ZrCu2Zn3 in P6/mmm, (11-20) surface / r²SCAN / surface energy per unit area: 1.54 J/m2
2H-BaMnO3 in P63/mmc / r2SCAN+U / calculated band-gap energy: 2.75 eV
ThCoGe2 in Cmcm / r²SCAN / E$_f$: -0.60 eV per atom
MgBeGe$_2$As$_4$ in I$\bar{4}$ / HSE / V/N: 22.2 Å³ per atom
RuZn$_3$(0001) surface in P6$_3$/mmc / RPBE (remark: on (0001), nearest to Ru) / RPBE activation energy for H$_2$ dissociation from the gas phase: 0.10 eV / DFT-RPBE transition state energy for dissociative chemisorption of H$_2$: 0.10 eV / E$_{ads}$(dissociated H$_2$, adjacent fragments, RPBE): -0.63 eV
Sc2Ir3Ga in Cmmm / r²SCAN / bulk modulus B$_0$: 198 GPa
Ti7Nb2N9 in Fm-3m / r²SCAN / bulk modulus B$_0$: 303 GPa
RbVF4 in P-62m / r2SCAN+U / E$_f$: -3.19 eV per atom
lanthanum(III) molybdate (La$_2$Mo$_3$O$_{12}$) in C2/c / HSE / V/N: 15.3 Å³ per atom; vs lab value: volume 15.21 Å³/atom (diffraction)
Zr2Ni3Si5 in Ibam / r²SCAN / average formation energy E$_f$ for a vacancy set: 0.04 eV
Nb3MoN6 in Pmc21 / r²SCAN / density: 7.75 g/cm3 / formation energy ΔE$_{cp}$ relative to the most competing phases: 13 meV/atom / cohesive energy of the solid: 6.34 eV per atom / N(E$_F$): 0.11 per eV per atom
Nb$_4$Ge$_3$(110) surface in I$\bar{4}$3d / GGA-PBEsol / surface energy per unit area: 2.00 J/m2